Calculated properties

Crystal & Space group & System & experiment & Functional & Result \\
\hline
Ir₃U₃Sb₄ & No. 220 & face: (1 0 0) & - & PET-OMat, on slabs that it relaxed and DFT didn't & mean surface energy of the equilibrium shape, from slabs that a learned potential alone relaxed 1.03 J/m²; share of the equilibrium shape on its main form of face, from slabs that a learned potential alone relaxed 65 %; flatness of the equilibrium shape, from slabs that a learned potential alone relaxed 1; elongation of the equilibrium shape, from slabs that a learned potential alone relaxed 1; sphericity of the equilibrium shape, from slabs that a learned potential alone relaxed 0.97; share of the equilibrium shape on {100}, from slabs that a learned potential alone relaxed 0.00 % \\
B31 RhSi & - & - & density 8.071 g/cm³ (MnP type, X-ray density) & r²SCAN & density 7.96 g/cm³; energy above competing phases -49 meV/atom; cohesive energy 5.90 eV/atom; states at Fermi level 0.27 per eV per atom \\
Al₃W₄Ta₅Ti₄ & No. 225 & (100) facet & - & PBEsol & surface energy 2.47 J/m2 \\
Al₂Ir₂Os₄ZrHf₂Si & No. 164 & - & - & r²SCAN & bulk modulus 248 GPa \\
orthorhombic inverse perovskite Ca₃GeO & No. 62 & - & - & a fit to the RPA's screening (on r2SCAN's bands) & inverse range of the screening 1.21 Å⁻¹ \\
ZnAg₁₃Ba₁₄SiSb₁₃ & No. 174 & - & - & HSEsol & calculated band gap 0.40 eV \\
Mn₂GeS₄ & No. 82 & - & - & HSE06 & calculated least direct gap 2.90 eV; calculated band gap with spin-orbit coupling 2.78 eV \\
Cu3Ta2O8 & P-1 & - & - & r²SCAN & bulk modulus 126 GPa \\
AlAgSr₂As₂Se & No. 160 & - & - & HSE06 & density 4.96 g/cm³; energy above competing phases 87 meV/atom \\
W₃LiO₉F & No. 9 & - & - & HSE06 & calculated band gap 3.72 eV \\
Zr5PdGe2 & Cmcm & - & - & r²SCAN & density 7.38 g/cm³; energy above competing phases 86 meV/atom; cohesive energy 5.73 eV/atom; states at Fermi level 0.68 per eV per atom \\
ScCsO₂ & No. 33 & - & - & r²SCAN & net moment 0.00 μB/atom \\
MoK₃O₅ & No. 186 & - & - & r2SCAN+U & volume 19.6 Å³/atom \\
CoWB & No. 62 & - & volume 10.20 Å³/atom (diffraction) & r²SCAN & volume 10.1 Å³/atom \\
GdSeI & No. 59 & (001) facet & - & r2SCAN+rVV10 & ionization energy 6.70 eV \\
Cd₈Ag₇Cs₂ & No. 147 & - & - & r2SCAN+rVV10 & energy of formation -0.03 eV/atom \\
CuLu₂LiSe₄ & No. 10 & - & - & r2SCAN+rVV10 & energy of formation -1.63 eV/atom \\
CrVO4-type InPO₄ & - & - & density 4.9 g/cm³ (orthorhombic, 298 K) & r²SCAN & density 4.78 g/cm³; energy above competing phases -60 meV/atom; cohesive energy 5.11 eV/atom \\
Al₂InScO₆ & No. 11 & - & - & r²SCAN & calculated band gap 4.49 eV \\
Ga₆K₂₂Te₇ & No. 225 & - & - & r²SCAN & volume 40.3 Å³/atom \\
Al₄HfC₄ & No. 164 & - & - & r²SCAN & density 5.30 g/cm³; energy above competing phases 15 meV/atom; cohesive energy 6.11 eV/atom; states at Fermi level 0.04 per eV per atom \\
CsGaH3 & P-3m1 & - & - & r²SCAN & density 3.15 g/cm³; cohesive energy 2.37 eV/atom \\
Zn₇Hf₃Sr₂ & No. 156 & - & - & r2SCAN+rVV10 & energy of formation -0.21 eV/atom \\
Be₂TeSe & No. 33 & (010) facet & - & r2SCAN+rVV10 & surface energy 0.57 J/m2 \\
InSeO₅H & No. 14 & - & - & HSE06+D3 & calculated band gap 4.89 eV \\
Os₂LaB₂ & No. 70 & (101) facet & - & r²SCAN & work function 3.76 eV \\
1T-SnSe2 & P-3m1 & - & formation enthalpy -120 kJ/mol (298 K, thermochemical tables) & r2SCAN+rVV10 & energy of formation -0.44 eV/atom \\
Ba₃V₆O₁₉ & No. 1 & - & - & r²SCAN & volume 15.3 Å³/atom \\
ZnSiN₂ & No. 122 & - & - & DD-r2SCANH with spin-orbit coupling & calculated band gap 5.33 eV \\
TiSi & No. 198 & (100) facet & - & r²SCAN & surface energy 1.21 J/m2 \\
delafossite AlCuO₂ & No. 166 & point defect Va_O⁰, O-rich & - & r2SCANh & defect formation energy 6.21 eV \\
KNa11BiNb3O16 & Cm & neutral O vacancy, O-rich & - & r²SCAN & defect formation energy 2.41 eV \\